DFT results

Crystal, Symmetry, Case, Theory, Remark, Highest zone-center phonon [cm-1], experiment
Al₃B₃N₄P₂, No. 8, -, PET-OMAD-S (machine-learned potential), without LO-TO splitting, 1327, -
Rb₂PtC₂, No. 164, lattice parameters set to Cs₂PtC₂ values, GGA-PBE, without LO-TO splitting, 1746, "unstrained Rb2PtC2 (P-3m1): highest zone-centre phonon 1833 cm⁻¹ (powder, Raman)"